Computed values

According to r²SCAN, a sheet of GaSe (+0.5% uniaxial strain along a shortest lattice vector) has an ionization energy of 6.04 eV. According to LDA, AlGaAsSb (space group R3m) has a formation enthalpy of -0.24 eV atom⁻¹. At the PBEsol level, TaNbC2 (space group R-3m) (+3.6% biaxial strain in the (0001) plane, other dimensions held) shows a D(E) averaged from about 0.2 eV below to about 0.2 eV above E<sub>F</sub> of 0.359 states/eV per atom, an average Fermi velocity of 7.011 10⁵ m/s, an E(ε) − E(0) of 63.42 meV/atom and an average in-plane stress (tensile positive) of 23.90 GPa. At the r²SCAN level, Zn<sub>2</sub>STe (space group R3m) (+1.5% uniaxial strain along [0001]) shows an E(ε) − E(0) of 1.503 meV/atom and a stress along the uniaxial loading direction (positive for tension) of 1.542 GPa. At the EAM (force field) level, Fe3Co2Ni (space group P4/mmm) shows a bulk modulus of 166 GPa. At the PET-OMat-S (machine-learned potential) level, NiVGe<sub>2</sub>Si<sub>2</sub> (space group F222) shows a volume per atom of 13.8 Å³ per atom. At the GFN1-xTB (tight binding) level, MoPtSe<sub>4</sub> (space group P2/m) (remark: doubtful: it relaxed to a cell whose proportions differ from the given one's by over 8%) shows a D(E) averaged from about 0.2 eV below to about 0.2 eV above E<sub>F</sub> of 0.758 states/eV per atom, a G<sub>Hill</sub> of 17.77 GPa, a VRH Young's modulus of 46.58 GPa and a ν<sub>H</sub> of 0.310. According to revTPSS, a freestanding sheet of MoO<sub>3</sub> (+1.2% biaxial strain in its plane) has a computed direct gap E<sub>g</sub>,dir of 3.058 eV. At the PBE level, Zr<sub>2</sub>SrBaO<sub>6</sub> (space group Amm2) (+2.4% biaxial strain in the (100) plane, other dimensions held) shows an effective mass of electrons of 0.68 m_e. At the PET-OMat-S (machine-learned potential) level, GeSi<sub>2</sub>O<sub>6</sub> (space group C222) (+1% biaxial strain in the (100) plane) shows a volume per atom of 15.0 Å³ per atom. At the LDA level, Ti<sub>2</sub>LaKO<sub>6</sub> (space group P4/mmm) (+2% biaxial strain in the (001) plane) shows a computed energy gap of 1.75 eV. At the PBE level, Co2FeSi (space group Fm-3m) shows a net magnetization of 1.36 μB per atom. In experiments on it, the saturation moment per atom is 1.492 μB (L2_1 Heusler, 5 K, SQUID magnetometry).